Crystal, Space group, expt., Functional, Average volume per atom [Å3/atom]
hexagonal Li2Pd intermetallic, P6/mmm, volume = 14.02 Å³/atom (diffraction), r2SCAN, 13.9